Task: estimate the r2SCAN+rVV10 result for Tl₂Al₂SeTe₃ (P3m1, No. 156) (remark: without LO-TO splitting).
Answer: highest Γ-point phonon frequency 356 cm^-1

Task: estimate the r2SCAN meta-GGA result for CuGaI₄ (I-4, No. 82) (P = 1.5 GPa) (remark: without LO-TO splitting).
Answer: highest Γ-point phonon frequency 217 cm^-1

Q: What does DFT (PBEsol) give for TaNbMo8 (Cmmm) (+2% biaxial strain in the (001) plane) (remark: without LO-TO splitting)?
A: The highest Γ-point phonon frequency is 262 cm^-1.

Task: estimate the DFT (PBEsol) result for In3AlNSb3 (Cm) (remark: without LO-TO splitting).
Answer: highest Γ-point phonon frequency 755 cm^-1

Task: estimate the DFT (PBEsol) result for vacancy-ordered double perovskite Cs₂GeCl₆ (remark: without LO-TO splitting).
Answer: highest Γ-point phonon frequency 295 cm^-1

Q: What does PET-OMat-S (machine-learned potential) give for cubic ScN (under biaxial strain of +1.5% in the (110) plane) (remark: without LO-TO splitting)?
A: The highest Γ-point phonon frequency is 266 cm^-1.
Experimentally, ScN (Fm-3m) has a highest zone-centre phonon of 340.7 cm⁻¹ (film, spectroscopic ellipsometry).

Q: What does r2SCAN+D3(BJ) give for Sr₃Bi₂Se₄Te₂ (R-3m, No. 166) (lattice parameters set to Sr₃Bi₂S₄Te₂ values) (remark: without LO-TO splitting)?
A: The highest Γ-point phonon frequency is 212 cm^-1.

Task: estimate the r2SCAN meta-GGA result for Mg₃Cd₂ZnSe₆ (P-4m2, No. 115) (remark: without LO-TO splitting).
Answer: highest Γ-point phonon frequency 329 cm^-1

Task: estimate the r2SCAN meta-GGA result for cubic Ca2Sn (Fm-3m) (remark: without LO-TO splitting).
Answer: highest Γ-point phonon frequency 177 cm^-1

Q: What does r2SCAN meta-GGA give for Mg₆NbV₂Pb₃ (C2/m, No. 12) (lattice parameters set to Mg₆Ti₂NbPb₃ values) (remark: without LO-TO splitting)?
A: The highest Γ-point phonon frequency is 288 cm^-1.

Task: estimate the HSE06 hybrid DFT result for WPd₂Ag (P4/mmm, No. 123) ((001) biaxial strain, ε∥ = +1.5%, ε⊥ = 0) (remark: without LO-TO splitting).
Answer: highest Γ-point phonon frequency 205 cm^-1

Q: What does HSE06 hybrid DFT give for InGa₅P₃Sb₃ (P3m1, No. 156) (lattice parameters set to InAl₅P₃Sb₃ values) (remark: without LO-TO splitting)?
A: The highest Γ-point phonon frequency is 360 cm^-1.

Q: What does SevenNet-l3i5 (machine-learned potential) give for CsO₄Br (F-43m, No. 216) (lattice parameters set to CsO₄Cl values) (remark: without LO-TO splitting)?
A: The highest Γ-point phonon frequency is 834 cm^-1.

Q: What does HSE06 hybrid DFT give for Pd₂RhAl (P4/mmm, No. 123) (remark: without LO-TO splitting)?
A: The highest Γ-point phonon frequency is 251 cm^-1.

Task: estimate the DFT (PBEsol) result for Ag₂HgZrTe₄ (I-42m, No. 121) (remark: without LO-TO splitting).
Answer: highest Γ-point phonon frequency 216 cm^-1

Q: What does DFT (PBEsol) give for RhGaS (Pmn2₁, No. 31) (-2% [010] uniaxial strain) (remark: without LO-TO splitting)?
A: The highest Γ-point phonon frequency is 414 cm^-1.